Simulation summary

Calculations on sodium bismuth sulfide (NaBiS2) in R-3m (at the lattice parameters of CuBiS2) with HISS yield a computed smallest direct gap of 2.817 eV. In the lab, NaBiS2 (alloy, Fm-3m) shows a band gap of 1.4 eV (nanostructure, optical absorption).

With r2SCAN+rVV10, we obtain for intermetallic LaCo3Pd2 in Cmmm (uniaxial strain ∥ [010]: -3%) a density of states within about 0.2 eV of the Fermi level of 0.797 states/eV per atom, a spin polarisation near the Fermi level of -65.39 %, a largest spin moment on one atom of 1.941 μB, an energy relative to the unstrained cell of 5.251 meV/atom and a uniaxial stress, positive in tension of -3.837 GPa.